Computed values

## AgIO3 (Pca21)
PBE+D3 results
volume per atom: 15.5 Å3/atom
measured: volume 15.94 Å³/atom (diffraction)

## BaLa2In2Se7 (Pbam)
r2SCAN0 results
volume per atom: 27.9 Å3/atom

## orthorhombic SbZn (Pbca)
OFR2 results
volume per atom: 23.7 Å3/atom
measured: volume 24.41 Å³/atom (diffraction)

## PrRu4P12 (Im-3)
revPBE+D3 results
volume per atom: 14.9 Å3/atom

## Cr2SiO4 (Fddd)
optB88-vdW results
volume per atom: 11.0 Å3/atom
measured: volume 10.89 Å³/atom (diffraction)

## spinel Co3S4
LAK results
volume per atom: 16.2 Å3/atom
measured: volume 14.84 Å³/atom (diffraction)

## Rb2ZrF6 (P-3m1)
MS2 results
volume per atom: 17.4 Å3/atom
measured: volume 17.60 Å³/atom (diffraction)

## rock-salt LaP
DFT-PBE results
volume per atom: 27.7 Å3/atom
measured: volume 27.18 Å³/atom (diffraction)

## spinel Fe2MnO4
BEEF-vdW results
volume per atom: 11.1 Å3/atom
measured: volume 10.96 Å³/atom (diffraction)

## HKO (P21/c)
vdW-DF-cx results
volume per atom: 13.5 Å3/atom
measured: volume 14.04 Å³/atom (diffraction)

## α-W
PBE+D3 results
volume per atom: 15.8 Å3/atom
measured: volume 15.85 Å³/atom (diffraction)

## Bi12TiO20 (I23)
PBE+D3 results
volume per atom: 16.1 Å3/atom
measured: volume 16.09 Å³/atom (293 K, diffraction)

## rhombohedral perovskite CsGeI3
DFT-HSE06 results
volume per atom: 45.0 Å3/atom
measured: volume 42.79 Å³/atom (293 K, diffraction)

## columbite-type Nb2NiO6
DFT (LDA) results
volume per atom: 10.6 Å3/atom
measured: volume 11.09 Å³/atom (diffraction)

## Cs2PdSe8 (I41/acd)
HSEsol results
volume per atom: 32.8 Å3/atom

## O5S2Sm2Ti2 (I4/mmm)
AM05 results
volume per atom: 15.0 Å3/atom
measured: volume 15.22 Å³/atom (diffraction)

## L12 AuCu3 (Pm-3m)
BEEF-vdW results
volume per atom: 14.0 Å3/atom
measured: volume 13.08 Å³/atom (diffraction)

## Cr3Si-type Mo3Si
revPBE results
volume per atom: 14.9 Å3/atom
measured: volume 14.58 Å³/atom (diffraction)

## zircon-type O4PSc
vdW-DF2 results
volume per atom: 11.1 Å3/atom
measured: volume 10.50 Å³/atom (diffraction)

## Ba3Se7Th (Imm2)
revPBE results
volume per atom: 33.3 Å3/atom

## CuH (P63mc)
PBE+D3 results
volume per atom: 7.7 Å3/atom
measured: volume 8.36 Å³/atom (diffraction)

## PbO-type FeTe
HSE06+D3 results
remark: D3 may have made this false
volume per atom: 24.1 Å3/atom
measured: FeTe (P63/mmc): volume 17.67 Å³/atom (diffraction)

## alamosite (O3PbSi)
DFT-HSE06 results
volume per atom: 15.3 Å3/atom
measured: volume 14.93 Å³/atom (diffraction)

## HfRh (Pm-3m)
vdW-DF-cx results
volume per atom: 16.9 Å3/atom
measured: volume 16.80 Å³/atom (diffraction)

## EuKPSe4 (P21/m)
vdW-DF2 results
volume per atom: 31.8 Å3/atom
measured: volume 29.30 Å³/atom (173 K, diffraction)

## Ag2BaS4Sn (I222)
DFT-PBEsol results
volume per atom: 24.2 Å3/atom
measured: volume 24.78 Å³/atom (diffraction)

## Au2Sc (I4/mmm)
LAK results
volume per atom: 19.3 Å3/atom

## rhombohedral TiF3 (R-3c)
revTPSS results
volume per atom: 15.2 Å3/atom
measured: volume 14.53 Å³/atom (diffraction)

## K2O4S (Pnma)
r2SCAN+D4 results
volume per atom: 15.1 Å3/atom
measured: volume 15.17 Å³/atom (15 K, diffraction)

## LiAl(PO4)(OH) (P-1)
PBE+D3 results
volume per atom: 9.0 Å3/atom
measured: volume 8.90 Å³/atom (diffraction)

## BeTe (F-43m)
AM05 results
volume per atom: 22.2 Å3/atom

## Ag8SiS6 (Pna21)
r2SCAN0 results
volume per atom: 20.0 Å3/atom
measured: volume 19.59 Å³/atom (diffraction)